DFT results

At the PET-OMat-S (machine-learned potential) level, FeCo8Se3S5 (#107) shows a transverse speed of sound in a polycrystal of 2.711 km/s and an elastic Debye temperature of 368.4 K.
According to DFT-PBEsol, the (11-20) surface of Pb3S2Se (#164) (film thickness 6.3 Å) has a surface energy of 0.62 J/m².
According to DFT-PBEsol, the neutral Sn_{Te} defect in tin ditelluride (#141) (24-site supercell) has a mean outward shift of the defect site's first shell of neighbours of 0.065 Å and a largest shift of a host atom of 0.346 Å.
According to HSE06@PBE, InGaS3 (indium gallium sulfide) (#161) has a theoretical band gap of 0.94 eV. Experiment gives InGaS3 (P61) a band gap of 2.73 eV (imaging spectroscopic ellipsometry).
According to DFT-PBEsol, the (110) surface of intermetallic W3Mo4 (#12) (film thickness 8.6 Å) has a density of states within about 0.2 eV of the Fermi level of 0.871 states/eV per atom.
According to DFT-r2SCAN, the Hg_{In} defect (site 2 of 5) in In5AlP6 (indium aluminum phosphide) (#6) (substituted fraction x = 1/10) has a theoretical widest gap near the Fermi level of 0.985 eV and a theoretical gap between filled and empty levels of 0.000 eV.
According to DFT-PBE, Be2YNbSi2 (beryllium yttrium niobium silicide) (#164) has a lattice constant a of 3.739 Å, a lattice constant c of 7.423 Å, a density of 4.731 g/cm³, a mean distance to the nearest neighbour of 2.378 Å and a shortest distance between two atoms of 2.162 Å.
At the r2SCAN+D3(BJ) level, In3PAsSb (#8) (remark: doubtful: it includes the strain energy of another functional's geometry) shows a formation energy of -0.29 eV per atom.